With Tersoff (force field), we obtain for SiGe in P-3m1 (-1.2% biaxial strain in the (0001) plane) a lowest zone-centre optic mode frequency (negative when imaginary) of 87.60 cm^-1. Calculations on KGdIr2Se6 in P4/mmm with PW91+U yield a DOS near E_F (about ±0.2 eV) of 0.790 states/eV per atom and a spin polarization near the Fermi level of -2.20 %. With PBEsol, we obtain for yavapaiite-type BaGeP2O8 a min. P–1NN distance of 1.522 angstrom and a longest P–X distance (X = first-shell neighbor) of 1.566 angstrom. Calculations on TiTa2NbC4 in Cmmm (+1.6% biaxial strain in the (001) plane) with r2SCAN yield a DOS near E_F (about ±0.2 eV) of 0.305 states/eV per atom. With PET-OMAD-S (machine-learned potential), we obtain for α-quartz SiO2 (ε_biax = +2.25% in the (0001) plane, all other strains zero) a lowest zone-centre optic mode frequency (negative when imaginary) of 107.2 cm^-1. Calculations on a 2D sheet of SnVSe4 (strained -1.6% along both in-plane axes) with PBEsol yield a workfunction of 5.30 eV. With PET-OMat-S (machine-learned potential), we obtain for CuPt-ordered Ga2AsSb in R3m (remark: without LO-TO splitting) a maximum zone-center phonon frequency (no LO-TO splitting) of 239 cm^-1. Calculations on NbMo3S8 in Imm2 (+2.4% biaxial strain in the (010) plane) with PBE+D3(BJ) yield a longest Nb–X distance (X = first-shell neighbor) of 2.465 angstrom and an out-of-plane strain ε_⊥ for the (010) orientation of -0.654 %. With PBE, we obtain for VTa3Se8 in P3m1 (remark: doubtful: it includes the strain energy of another functional's geometry) a ΔE_f of -0.77 eV per atom. Calculations on orthorhombic SiSe2 (ε_biax = +1.5% in the (001) plane, all other strains zero) with PBEsol+D3 (remark: doubtful: it relaxed to a cell whose proportions differ from the given one's by over 8%) yield a conduction-band effective mass of 0.51 m_0. In the lab, Al4Eu (I4/mmm) shows a saturation moment per atom of 1.36 μB (tetragonal BaAl4-type, single crystal, in a saturating field, 2 K, magnetisation versus field). Calculations on Al4Eu in I4/mmm with PBE yield a net magnetization of 1.39 μB per atom. With CHGNet 0.3.0 (machine-learned potential), we obtain for CrBaSb2 in I4/mmm (P = 6 GPa) a cell volume per atom of 26.5 Å3/atom.